CGeSi4 (space group Imm2), +1.5% uniaxial strain along [100]; DFT-PBEsol; a: 3.641 Å; lattice parameter b: 3.580 Å; cell parameter along the c axis: 15.44 Å; D$_{calc}$: 3.251 g cm⁻³; average nearest-neighbor distance: 2.174 Å; min. Ge–1NN distance: 2.323 Å
GeCrTe$_{3}$ (space group R-3); PBE+D3(BJ); a: 6.820 Å; cell parameter along the c axis: 19.74 Å; D$_{calc}$: 6.360 g cm⁻³; average nearest-neighbor distance: 2.590 Å; min. Te–1NN distance: 2.603 Å; distance from Te to its farthest first-shell neighbor: 2.741 Å [experiment: a = 6.83, c = 20.569 Å (trigonal), density 6.091 g/cm³ (trigonal, 293 K, calculated from X-ray cell)]
ScTaGa2As2 (space group F222), +0.5% biaxial strain in the (100) plane; DFT-PBEsol; a: 5.070 Å; lattice parameter b: 8.797 Å; cell parameter along the c axis: 9.010 Å; D$_{calc}$: 8.515 g cm⁻³; average nearest-neighbor distance: 2.678 Å; min. Ta–1NN distance: 2.706 Å
ordered Ta$_{0.25}$Nb$_{0.75}$Se$_{2}$ (space group P2/m), uniaxial strain ε = +1.5% along [100]; DFT-PBEsol; a: 5.829 Å; lattice parameter b: 3.391 Å; cell parameter along the c axis: 12.99 Å; D$_{calc}$: 7.059 g cm⁻³; average nearest-neighbor distance: 2.548 Å; min. Nb–1NN distance: 2.547 Å
InGa2PAs2 (space group P3m1); DFT-PBE; a: 4.106 Å; cell parameter along the c axis: 10.12 Å; D$_{calc}$: 4.889 g cm⁻³; average nearest-neighbor distance: 2.473 Å
Bi$_{2}$Cr$_{4}$O$_{11}$ (space group C2/m); PBE+U; a: 14.43 Å; lattice parameter b: 3.771 Å; cell parameter along the c axis: 10.04 Å; conventional-cell β: 132.3 deg
HfPdSi (space group Pnma); DFT-PBE; a: 6.594 Å; lattice parameter b: 3.892 Å; cell parameter along the c axis: 7.603 Å; D$_{calc}$: 10.65 g cm⁻³; average nearest-neighbor distance: 2.576 Å; min. Hf–1NN distance: 2.741 Å [experiment: a = 6.57, b = 3.874, c = 7.565 Å (diffraction, on the paper's own axes)]
TiMoTe$_{4}$ (space group P-6m2); rev-vdW-DF2; a: 3.623 Å; cell parameter along the c axis: 13.76 Å; D$_{calc}$: 6.944 g cm⁻³; average nearest-neighbor distance: 2.756 Å; min. Mo–1NN distance: 2.747 Å; distance from Mo to its farthest first-shell neighbor: 2.747 Å
Si$_{2}$CO$_{6}$ (space group C2), at 5 gigapascals; DFT-PBEsol; a: 7.416 Å; lattice parameter b: 4.737 Å; cell parameter along the c axis: 5.021 Å; D$_{calc}$: 3.092 g cm⁻³; average nearest-neighbor distance: 1.482 Å; min. O–1NN distance: 1.381 Å
ordered W$_{0.25}$Mo$_{0.75}$S$_{2}$ (space group Pmm2); r2SCAN+rVV10; a: 3.174 Å; lattice parameter b: 12.43 Å; cell parameter along the c axis: 5.499 Å; D$_{calc}$: 5.575 g cm⁻³; average nearest-neighbor distance: 2.404 Å; min. Mo–1NN distance: 2.404 Å
ZrTiN2 (space group P-6m2); DFT-PBEsol; a: 3.046 Å; cell parameter along the c axis: 5.252 Å; D$_{calc}$: 6.574 g cm⁻³; average nearest-neighbor distance: 2.175 Å
GeYSbS4 (space group I-4m2), at 3 GPa; DFT-PBEsol; a: 5.352 Å; cell parameter along the c axis: 10.54 Å; D$_{calc}$: 4.526 g cm⁻³; average nearest-neighbor distance: 2.639 Å; min. Ge–1NN distance: 2.589 Å; distance from Ge to its farthest first-shell neighbor: 2.677 Å
Mg2Zn3O5 (space group R3m), -3% biaxial strain in the (10-10) plane; DFT-PBEsol; a: 3.288 Å; cell parameter along the c axis: 38.14 Å; D$_{calc}$: 4.685 g cm⁻³; average nearest-neighbor distance: 1.952 Å; min. O–1NN distance: 1.948 Å; distance from O to its farthest first-shell neighbor: 1.970 Å
LuCrB$_{4}$ (space group Pbam); DFT-PBE; a: 5.876 Å; lattice parameter b: 11.35 Å; cell parameter along the c axis: 3.384 Å
Ta$_{2}$NbW$_{2}$C$_{5}$ (space group R-3m), at 10 gigapascals; DFT-PBEsol; a: 3.084 Å; cell parameter along the c axis: 37.83 Å; D$_{calc}$: 14.11 g cm⁻³; average nearest-neighbor distance: 2.170 Å; min. Nb–1NN distance: 2.206 Å; distance from Nb to its farthest first-shell neighbor: 2.206 Å
MgScGaO$_{4}$ (space group R3m), biaxially strained by +3% in the (0001) plane; DFT (r2SCAN); a: 3.402 Å; cell parameter along the c axis: 24.36 Å; D$_{calc}$: 4.141 g cm⁻³; average nearest-neighbor distance: 1.976 Å; min. Ga–1NN distance: 1.894 Å; distance from Ga to its farthest first-shell neighbor: 1.966 Å
NiAg (space group R-3m); DFT-PBE; a: 2.742 Å; cell parameter along the c axis: 13.22 Å; D$_{calc}$: 9.643 g cm⁻³; average nearest-neighbor distance: 2.713 Å
Ru$_{2}$CoIrSi$_{8}$ (space group R3m), at 12 gigapascals; DFT-PBEsol; a: 3.704 Å; cell parameter along the c axis: 40.92 Å; D$_{calc}$: 6.945 g cm⁻³; average nearest-neighbor distance: 2.331 Å; min. Co–1NN distance: 2.204 Å; distance from Co to its farthest first-shell neighbor: 2.290 Å
Pb2SSe (space group Amm2); rVV10; a: 4.440 Å; lattice parameter b: 4.266 Å; cell parameter along the c axis: 12.01 Å; D$_{calc}$: 7.670 g cm⁻³; average nearest-neighbor distance: 2.811 Å
CoAgCu$_{2}$Al$_{6}$ (space group P3m1), uniaxial strain ε = -0.8% along [0001]; DFT-PBEsol; a: 4.144 Å; cell parameter along the c axis: 9.937 Å; D$_{calc}$: 5.122 g cm⁻³; average nearest-neighbor distance: 2.412 Å; min. Cu–1NN distance: 2.408 Å; distance from Cu to its farthest first-shell neighbor: 2.852 Å
LaMn2Ge2 (space group I4/mmm), spins alternating (001) planes; DFT-PBEsol; a: 4.003 Å; cell parameter along the c axis: 10.91 Å; D$_{calc}$: 7.481 g cm⁻³; average nearest-neighbor distance: 2.560 Å [experiment: LaMn2Ge2 (ThCr2Si2 type, I4/mmm): a = 4.198, c = 10.985 Å (powder, X-ray diffraction)]
Nb$_{2}$TiVSe$_{8}$ (space group C2/m), biaxially strained by +1.5% in the (001) plane; DFT-PBEsol; a: 11.37 Å; lattice parameter b: 6.928 Å; cell parameter along the c axis: 6.358 Å; D$_{calc}$: 6.080 g cm⁻³; average nearest-neighbor distance: 2.517 Å; min. Se–1NN distance: 2.482 Å
Tl2Ba2CuO6 (space group Cmce), -2.4% biaxial strain in the (001) plane; DFT-PBE; a: 5.381 Å; lattice parameter b: 23.27 Å; cell parameter along the c axis: 5.690 Å; D$_{calc}$: 7.857 g cm⁻³; average nearest-neighbor distance: 2.146 Å; min. Tl–1NN distance: 2.028 Å [experiment: Tl2Ba2CuO6 (Cmce): a = 5.465, b = 23.246, c = 5.497 Å (diffraction, on the paper's own axes); unstrained Tl2Ba2CuO6 (I4/mmm): density 8.06 g/cm³]
Sr$_{2}$TiRuO$_{6}$ (space group P4/mmm), biaxially strained by +2.4% in the (001) plane; DFT-PBEsol; a: 3.977 Å; cell parameter along the c axis: 7.734 Å; D$_{calc}$: 5.703 g cm⁻³; average nearest-neighbor distance: 2.113 Å; min. O–1NN distance: 1.905 Å; distance from O to its farthest first-shell neighbor: 1.989 Å
MgCdZnO$_{3}$ (space group Imm2); DFT-PBE; a: 3.373 Å; lattice parameter b: 3.384 Å; cell parameter along the c axis: 14.43 Å; D$_{calc}$: 5.045 g cm⁻³; average nearest-neighbor distance: 2.040 Å; min. O–1NN distance: 1.997 Å
Cs$_{2}$LiInI$_{6}$ (space group P4/mmm), at 0.5 gigapascals; DFT-PBEsol; a: 5.846 Å; cell parameter along the c axis: 11.63 Å; D$_{calc}$: 4.801 g cm⁻³; average nearest-neighbor distance: 3.079 Å; min. Li–1NN distance: 2.923 Å; distance from Li to its farthest first-shell neighbor: 3.013 Å
Cr$_{3}$Nb$_{2}$N$_{5}$ (space group R-3m), at 3 gigapascals; DFT (LDA); a: 3.004 Å; cell parameter along the c axis: 34.29 Å; D$_{calc}$: 7.655 g cm⁻³; average nearest-neighbor distance: 2.036 Å; average nearest-neighbor distance at the 6-coordinate Cr site: 2.032 Å
CuRh$_{2}$P$_{2}$I$_{2}$ (space group F-43m); DFT-PBE; a: 10.81 Å; D$_{calc}$: 6.150 g cm⁻³; average nearest-neighbor distance: 2.411 Å
hexagonal ScSe$_2$Te$_2$V (space group P$\bar{6}$m2, no. 187); PBE+D3(BJ); a: 3.689 Å; cell parameter along the c axis: 11.99 Å; D$_{calc}$: 5.980 g cm⁻³; average nearest-neighbor distance: 2.686 Å
wolframite nickel tungsten oxide, uniaxial strain ε = -1.2% along [001]; DFT (r2SCAN); a: 4.605 Å; lattice parameter b: 5.683 Å; cell parameter along the c axis: 4.860 Å; D$_{calc}$: 8.004 g cm⁻³; average nearest-neighbor distance: 1.879 Å; min. O–1NN distance: 1.811 Å [experiment: NiWO4 (monoclinic wolframite, P2/c): a = 4.599, c = 4.907 Å (diffraction, on the paper's own axes)]
NiNbO$_{2}$F$_{2}$ (space group C2/c); PBE+U; a: 11.29 Å; lattice parameter b: 5.352 Å; cell parameter along the c axis: 5.815 Å; conventional-cell β: 114.5 deg
ZrMn$_{6}$Ga$_{6}$ (space group Immm); DFT-PBE; a: 5.058 Å; lattice parameter b: 8.450 Å; cell parameter along the c axis: 8.589 Å